With rVV10, we obtain for graphite (C) (P6₃/mmc) (+0.75% [11̄00] uniaxial strain) a reflectivity R(λ = 589 nm) of 27.68 %, a n at 589 nm of 2.541, an absorption index k at 589 nm of 1.231, a n at 193 nm of 0.963 and an absorption index k at 193 nm of 0.376. Experiment gives unstrained C (graphite, P63/mmc) a refractive index of 2.5 (at 589 nm).
With r2SCAN+rVV10, we obtain for Sr₂CoGe (strontium cobalt germanide) (R3m) (+1% [0001] uniaxial strain) (remark: doubtful) an average Fermi velocity of 3.031 10⁵ m/s.
Calculations on Sr₂NiO₃F (P4/nmm) with PET-OMat-S (machine-learned potential) yield a bulk modulus K of 91 GPa.
Calculations on SbAs3Se6 (P21/m) (+0.8% uniaxial strain along [100]) with r2SCAN+D3(BJ) yield a theoretical bandgap energy of 0.65 eV.
Calculations on L12 ScGa3 (Pm-3m) with HISS yield a theoretical bandgap energy of 0.00 eV. In experiments on it, the band gap is 0 eV (a metal, no gap).
With DFT-PBEsol, we obtain for Ga₂Al₅P₇ (gallium aluminum phosphide) (R3m) (+2% [112̄0] uniaxial strain) a theoretical bandgap energy of 1.24 eV.
Calculations on Li2TaBiO6 (R3) with DFT-PBEsol yield a n at 193 nm of 1.682, an absorption index k at 193 nm of 1.212 and a static refractive index n(0) averaged over directions of 2.482.
With DFT-PBEsol, we obtain for NpP (neptunium phosphide) (P6̄m2) a ΔH_f of -0.41 eV per atom.
With DFT-PBEsol, we obtain for intermetallic MnPd (P4/mmm) (remark: not the ground state; doubtful) a lattice parameter a of 2.902 Å, a unit-cell edge length c of 3.424 Å and a largest Mn–ligand distance in the first coordination shell of 2.902 Å. As measured, MnPd (P4/mmm) has a = 2.877, c = 3.585 Å (diffraction).
Calculations on RbKPb₂P₂ (rubidium potassium lead phosphide) (P3m1) with PET-MAD-S 1.6 (machine-learned potential) (remark: without LO-TO splitting) yield a highest-frequency Γ mode without LO–TO splitting of 274 cm-1.
With DFT-HSE06, we obtain for intermetallic LaPd (P6₃/mmc) a ΔH_f of -0.88 eV per atom. As measured, LaPd (Cmcm) has a formation enthalpy of -150 kJ/mol (298 K, high temperature calorimetry).
Calculations on intermetallic Co₂CuAl (P4/mmm) with DFT-HSE06 (remark: doubtful: it relaxed to a cell whose proportions differ from the given one's by over 8%) yield a mean atomic volume of 12.2 Å³/atom.
Calculations on Pb3MgS4 (P4/mmm) with DFT-HSE06 yield a theoretical bandgap energy of 0.82 eV.
With DFT-PBEsol, we obtain for LaMn₂Si₂N (Cmmm) a ΔH_f of -0.70 eV per atom.
With HSE06+BSE, we obtain for Mg₂LaTaO₆ (magnesium lanthanum tantalum oxide) (C2/m) (remark: doubtful) an electron–hole binding energy of the lowest direct excitonic state of 0.660 eV, a first bright exciton energy E_X of 4.106 eV and a refractive index at λ = 589 nm from the Bethe–Salpeter equation of 2.054.
Calculations on Li₃TaNb₂Co₃Al₃ (P1) with HISS yield a theoretical bandgap energy of 0.75 eV.
With LAK, we obtain for ZrS (zirconium sulfide) (P4/nmm) a mean atomic volume of 18.8 Å³/atom. As measured, ZrS (P4/nmm) has a volume of 19.88 Å³/atom (diffraction).
With DFT-PBEsol, we obtain for Cs₂SrSnGeSe₄ (Cm) a mean atomic volume of 32.5 Å³/atom.
With DFT-r2SCAN, we obtain for Cs₅AuO₂Te (P4/mmm) (-1.5% [001] uniaxial strain) (remark: doubtful) a reciprocal of the direction-averaged inverse hole effective mass of 1.848 m_0.
With HSE06+D3(BJ), we obtain for C₈H₁₀N₂ (P2₁/c) a mean atomic volume of 8.9 Å³/atom. In experiments on C8H10N2 (P21/c), the volume is 9.35 Å³/atom (295 K, diffraction).
With DFT-r2SCAN, we obtain for Rb₃K₂LiSb₂ (rubidium potassium lithium antimonide) (R3̄m) an electron effective mass m* of 0.18 m_0.
Calculations on AlAgF6 (R-3) (-2% uniaxial strain along [0001]) with HLE17 (remark: doubtful: the average over energy may be far from the value at the Fermi level itself, and can even change the other way) yield an average DOS within approximately ±0.2 eV of the Fermi level of 1.345 states/eV per atom.
With r2SCAN+D3(BJ), we obtain for AuS₂Cl (C222₁) (-0.5% [100] uniaxial strain) a reciprocal of the direction-averaged inverse hole effective mass of 0.762 m_0, a median of the energy distribution of optical transitions of 2.479 eV, a strain energy per atom of 0.245 meV atom⁻¹ and a uniaxial stress (tension positive) of -0.576 GPa.
With DFT-HSE06, we obtain for PdV7Ge4 (P-3m1) (on the lattice of PdNi7Ge4) a theoretical bandgap energy of 0.00 eV.
With CAM-B3LYP, we obtain for monoclinic AgCNS (+2.25% [100]/[010] shear strain) a theoretical bandgap energy of 6.49 eV. When AgCNS (C2/c) is measured, the band gap is 3.4 eV (powder, nanostructure, diffuse reflectance).
With DFT-HSE06, we obtain for Cs₂MnF₅ (cesium manganese fluoride) (P4/mmm) (remark: not the ground state) a maximum local spin moment of 3.769 μ_B.
With PBEsol+DMFT, we obtain for NiSe₂ (nickel selenide) (P6₃mc) a theoretical bandgap energy of 0.00 eV.
Calculations on SrCa₂Ga₄O₉ (strontium calcium gallium oxide) (R32) with MACE-MPA-0+D3(BJ) (machine-learned potential) yield a ΔH_f of -2.43 eV per atom.
With DFT-HSE06, we obtain for Ti4Al3 (P6/mmm) a theoretical bandgap energy of 0.00 eV.
With DD-r2SCANH, we obtain for ZnV₂O₆ (zinc vanadium oxide) (C2) (-3% [100] uniaxial strain, lateral dimensions fixed) a theoretical smallest direct gap of 4.810 eV. As measured, unstrained ZnV2O6 (C2/m) has a smallest direct gap of 2.6 eV (powder, diffuse reflectance).
With r2SCAN+SOC, we obtain for V3Ga3Al2 (Pmmm) a mean atomic volume of 14.1 Å³/atom.
Calculations on intermetallic TaCoGa₂ (Cmcm) with DFT-HSE06 (remark: without LO-TO splitting) yield a highest-frequency Γ mode without LO–TO splitting of 296 cm-1.